DFT results

We ran PBE on La3Si2N3O4 in Immm, no. 71 (ε_biax = +1.5% in the (001) plane) and found that its volume is 12.2 Å³/atom.
When cubic VSrO3 in Pm-3m, no. 221 (at 12 GPa) is calculated with PBE, the volume is 10.9 Å³/atom. When VSrO3 (Pm-3m) at ambient pressure is measured, the volume is 11.32 Å³/atom (diffraction).
We ran PBE+U on EuMn6Fe6B6 in R-3m and found that its volume is 10.8 Å³/atom.
We ran PBE on Si5C3Ge2 in R3m, no. 160 and found that its volume is 13.8 Å³/atom.
We ran MACE-MPA-0 (machine-learned potential) on Ge3Si3N8 in Pm, no. 6 (ε_biax = -2.4% in the (100) plane) and found that its volume is 11.3 Å³/atom.
When Cu2Co in I4/mmm, no. 139 (ε_biax = -1% in the (110) plane) is calculated with PBEsol, the volume is 11.0 Å³/atom.
When MnCrB8 in C2/m, no. 12 is calculated with MACE-MPA-0 (machine-learned potential), the volume is 7.5 Å³/atom.
We ran PBE on SnHfSrBaO6 in F-43m, no. 216 and found that its volume is 14.3 Å³/atom.
We ran PET-OMat-S (machine-learned potential) on Co3Ti3Ge2Si in P-62m, no. 189 and found that its volume is 13.5 Å³/atom.
When Fe4Ca2Sr2Ge3 in Cmcm, no. 63 is calculated with PBE, the volume is 21.6 Å³/atom.
We ran LDA on SiSn in Cm, no. 8 and found that its volume is 26.3 Å³/atom.
We ran PET-OMAD-S (machine-learned potential) on Ca4Cd4As3PCl4 in P-6m2, no. 187 (ε_biax = -0.5% in the (0001) plane) and found that its volume is 27.2 Å³/atom.
When ZrPt6Si6 in P6/mmm is calculated with r2SCAN, the volume is 15.6 Å³/atom.
We ran r2SCAN on Ga2BSbAs2 in P3m1, no. 156 and found that its volume is 21.2 Å³/atom.
We ran PBEsol on Cu2InNaO4 in Amm2, no. 38 and found that its volume is 11.7 Å³/atom.
We ran PBE on SnGeSi in P3m1 (+1.2% uniaxial strain along [0001]) and found that its volume is 26.8 Å³/atom.
We ran PBE on PbTiBa2O6 in P4mm, no. 99 and found that its volume is 15.1 Å³/atom.
When PdCuAgCo in P3m1, no. 156 (ε_biax = +0.8% in the (0001) plane) is calculated with SevenNet-l3i5 (machine-learned potential), the volume is 15.7 Å³/atom.
We ran PBE on tungsten trisulfide in P4/nmm, no. 129 and found that its volume is 33.0 Å³/atom.
We ran MACE-MPA-0 (machine-learned potential) on In3GaSe4 in Cmmm (+1.5% uniaxial strain along [001]) and found that its volume is 25.5 Å³/atom.
When alpha-SnS in Pnma is calculated with vdW-DF-cx, the volume is 24.3 Å³/atom. As measured, it has a volume of 24.54 Å³/atom (diffraction).
When MoHf3N4 in Cmmm, no. 65 is calculated with PET-OMat-S (machine-learned potential), the volume is 11.3 Å³/atom.
We ran GFN1-xTB (tight binding) on B2NAs in P-4m2, no. 115 (ε_biax = +1% in the (110) plane) and found that its volume is 9.7 Å³/atom.
When V4BiAgO12 in P-1, no. 2 (uniaxially strained by +1.5% along [010]) is calculated with PBE, the volume is 15.7 Å³/atom.
When NiCo5Cu2 in P4/mmm, no. 123 is calculated with PET-OMat-S (machine-learned potential), the volume is 11.1 Å³/atom.
When LiNbO3-type zinc metatitanate is calculated with PBE+U, the volume is 10.7 Å³/atom.
When zinc silicon phosphide in Fdd2, no. 43 is calculated with revPBE, the volume is 20.0 Å³/atom.
We ran PBEsol on ZnMgTl2H6 in Fm-3m, no. 225 (ε_biax = +2.4% in the (110) plane) and found that its volume is 12.3 Å³/atom.
When InGaTe2 in I222 is calculated with PET-MAD-S 1.6 (machine-learned potential), the volume is 31.0 Å³/atom.
We ran PBE on Re7Ti in P2/m, no. 10 and found that its volume is 15.1 Å³/atom.
When Co2NiSi6 in I4/mmm (+2.4% biaxial strain in the (001) plane) is calculated with r2SCAN, the volume is 12.9 Å³/atom.
We ran GFN1-xTB (tight binding) on Al2GaPAs2 in P3m1, no. 156 (uniaxially strained by -1.5% along [0001]) and found that its volume is 21.9 Å³/atom.